Simulation summary

compound & symmetry & experiment & method & average volume per atom [Å^3/atom] \\
\hline
dhcp Pd & P63/mmc & Pd (Fm-3m): volume = 14.71 Å³/atom (diffraction) & PBEsol & 15 \\
KLaTi$_{2}$O$_{6}$ & I$\bar{4}$2m, #121 & - & r2SCAN+rVV10 & 12 \\